DFT results

formula; space group; case; method; remark; ionization potential (IP) [eV]; experiment
PtSSe; P-3m1; sheet, 2 layers; PBE+D3(BJ); -; 4.68; -
Pt3Se4S2; -; sheet; r2SCAN; -; 6.18; -
α-germanium monosulfide; -; two-dimensional structure, 3 layers; rev-vdW-DF2; -; 5.09; GeS (orthorhombic layered, Pnma): ionisation energy 5.74 eV (XPS)
TiMo3S6Se2; Cm; sheet, 1 layer; PBE+D3(BJ); doubtful; 5.74; -
SrS; -; (110) film, about 8 Å thick, with Ca for the outermost Sr; PBE; -; 4.64; -
cubic gallium nitride(1 1 0) surface; -; 7.9 Å film; PBEsol+D3; -; 5.82; "GaN (P63mc): ionisation energy 7.5 eV (p-type; sum of electron affinity and band gap)"
Al3 As2 Sb1(11-20) surface; P3m1; 10.3 Å film; HSE06@PBE; -; 5.38; -
Al1 N3 Sc2(1 0 0) surface; Cmc21; 10.6 Å film; PBEsol; -; 2.76; -
GaAl2Sb2As; Imm2; (100) surface, 6.4 Å film; r²SCAN+D3(BJ); -; 5.23; -
beta-silver telluride(0 1 0) surface; P21/c; 9.1 Å film; PBE; -; 4.72; -
Hf1 O3 Sn1; R-3; two-dimensional structure, 2 layers; r2SCAN; -; 5.27; -
α-quartz SiO2; P3221; (0001) surface, 5.4 Å film; PBEsol; -; 8.27; SiO2 (amorphous): ionisation energy 9.4 eV
4H-tin disulfide; -; two-dimensional structure, 5 layers; r²SCAN+rVV10; doubtful; 6.88; SnS2 (P-3m1): ionisation energy 6.44 eV (single crystal, 300 K, slight surface contamination, possible band bending, XPS)
1T-SnSe2; P-3m1; sheet, 4 layers; LDA; -; 6.06; -
Al1 As2 Ga2 P1(1 0 0) surface; I-4m2; 7.9 Å film; PBEsol; -; 5.20; -
Bi2 Br1 Cl2 I3; -; two-dimensional structure; MS2; doubtful; 6.98; -
zinc-blende cadmium sulfide(1 1 0) surface; -; 12.4 Å film; r2SCAN; -; 6.24; CdS (phase not stated): ionisation energy 6.7 eV (single crystal, (110) face, 1x1 surface)
α-PbF2; Pnma; (001) surface, 7.8 Å film; HSE06@PBE; -; 7.70; -
Mg1 O2 Zn1(11-20) surface; R3m; 4.8 Å film; LDA; -; 5.77; -
Al4 C2 Si1; -; slab model of the (11-20) surface, about 7 Å thick (on the ordered crystal's own axes), with Sn for the outermost Si; PBE+D3(BJ); -; 4.13; -
boron arsenide; -; slab model of the (110) surface, about 14 Å thick; r2SCAN; -; 5.27; -
S1 Se2 Te1 Zn4(1 0 0) surface; I-42m; 14.2 Å film; WC; -; 4.66; -
Li2CdZnP2; R3m; (11-20) surface, 6.3 Å film; PBE; -; 4.36; -
CuPt-ordered In2PAs(11-20) surface; -; 4.2 Å film; HSE06; -; 5.61; -